Experiment gives MnBi (P63/mmc) a volume of 24.50 Å³/atom (diffraction). At the DFT-r2SCAN level, NiAs-type MnBi shows a V/N of 24.3 Å³/atom.
At the DFT-r2SCAN level, the LaMoO₄(001) surface (space group I4₁/a, tetragonal) shows an E_surf of 0.73 J/m².
According to Boltzmann equation in r2SCAN+rVV10, with Hg's mass set to 112.4, HgGa2GeAs4 (space group I-42m) (temperature: 300, mass of: Hg, mass: 112.4) has a Tr(κ_ph)/3 at T = 300 K from the phonon Boltzmann equation at the r2SCAN level, with one atomic species assigned a different mass of 7.25 W m-1 K-1, a largest principal value of the r2SCAN BTE lattice thermal conductivity tensor at 300 K with the mass of one element artificially altered of 7.49 W m-1 K-1, a lattice thermal conductivity along the least conductive direction at 300 K (BTE, r2SCAN, one element's atomic mass modified) of 6.77 W m-1 K-1, a lattice thermal conductivity anisotropy κ_max/κ_min at 300 K with one element's mass changed (BTE, r2SCAN) of 1.11, a κ_lat (avg., isotopically pure, 300 K, r2SCAN-BTE, mass of one element modified) of 7.32 W m-1 K-1 and a r²SCAN BTE mode-averaged phonon linewidth normalized by frequency at 300 K with mass substitution on one element of 1.24 %.
According to DFT-r2SCAN, sulvanite-type Cu₃VTe₄ has a V/N of 25.7 Å³/atom.
At the HSE06+D3 level, KGaTe₂ (space group I4̄2d, tetragonal) shows a computed smallest valence-to-conduction band separation at the same k-point of 2.17 eV, a computed SOC-corrected band gap of 2.02 eV, a density of 4.53 g/cm^3 and an energy above the convex hull of competing phases of 77 meV atom⁻¹.
At the Boltzmann equation in r2SCAN level, MgO₂ (space group Pa3̄, cubic) shows a coherence fraction κ_C/(κ_P + κ_C) at 300 K from r2SCAN BTE calculations of 2.30 %, a κ_ph anisotropy ratio (max/min, 300 K, r2SCAN-BTE) of 1.00, a 300 K lattice thermal conductivity (LTC) in the lowest-κ direction from r2SCAN Boltzmann transport calculations of 39.42 W m-1 K-1, an average phonon linewidth-to-frequency ratio at 300 K from the Boltzmann transport equation with r2SCAN of 0.77 % and an orientationally averaged κ_lat at 300 K from r2SCAN of 39.4 W m-1 K-1.
At the r2SCAN, Reuss's bound at 300 K level, CuZn2AlS4 (space group I-4) shows a bulk modulus in the Reuss approximation at T = 300 K from the r2SCAN meta-GGA of 80.5 GPa.
According to DFT-r2SCAN, Sr₃Ta₄O₁₂ (space group Im3̄, cubic) has a bulk modulus K of 193 GPa.